Calculated properties

According to HSE06@PBE, orthorhombic GeSnSi₂O₈ (Pmmm) has a calculated bandgap of 3.66 eV.

In experiments on bulk Si3N4 (amorphous), the band gap is 5.0 eV (298 K). At the DFT-LDA level, the (0001) face of beta-Si₃N₄ (P6₃/m) (5.9 Å slab) shows a calculated bandgap of 2.40 eV.

According to HSE06@PBE, cubic Cd₄Te₃S (P4̄3m) has a calculated bandgap of 1.19 eV.

Experimentally, bulk LaSi (Pnma) has a band gap of 0 eV (metallic, no gap). According to PBE+D4, the (010) face of FeB-type LaSi (7.9 Å slab) has a calculated bandgap of 0.00 eV.

At the HSEsol level, the (112̄0) face of O3-type CrNaS₂ (5.3 Å slab) (remark: doubtful: the cells may be in different spin or electronic states, so their differences needn't come from the stated change) shows a calculated bandgap of 0.59 eV.

According to PBEsol0, monoclinic GaAl₅In₂N₂As₆ (Cm) has a calculated bandgap of 1.16 eV.

At the HSEsol level, triclinic MoW₂Si₅Ge (P1) shows a calculated bandgap of 0.29 eV.

According to WC, monoclinic Pd₂NiTi₅Si₈ (Pm) has a calculated bandgap of 0.00 eV.

According to DFT (PBEsol), a slab model of the (001) surface of Co₂Rh (approximately 12 Å thick, {110} in cubic notation, with ruthenium replacing the outermost cobalt) has a calculated bandgap of 0.00 eV.

According to r2SCAN meta-GGA, a slab model of the (100) surface of Co₂Ru (~9 Å slab cut parallel to {10-12} of the hexagonal parent structure, with Ir occupying the outermost Co sites) has a calculated bandgap of 0.00 eV.

At the PBE+D3(BJ) level, a sheet of BiInSe2Te (R3m) (3 layers) shows a calculated bandgap of 0.30 eV.

At the PBE0@PBE level, an isolated sheet of rhombohedral Sb₂STe₂ (R3m) (N = 2 layers) shows a calculated bandgap of 1.12 eV.

At the HSEsol level, triclinic PtPdSe₂S₂ (P1̄) (remark: doubtful: the step to a band edge, which was taken from another method's bands, may not hold here) shows a calculated bandgap of 0.73 eV.

At the DFT-LDA level, monoclinic Sn₂Ge₂SSe₃ (Pm) shows a calculated bandgap of 0.64 eV.

When AgGa0.5In0.5Se2 (alloy, I-42d) is measured, the band gap is 1.4 eV (optical transmission edge). At the DFT (PBE) level, Ag2InGaSe4 (I-4) (remark: doubtful: the gap is so narrow that the bands may be crossed or inverted) shows a calculated bandgap of 0.07 eV.

At the HSEsol level, rhombohedral Sn₂GeSi (R3m) shows a calculated bandgap of 0.49 eV.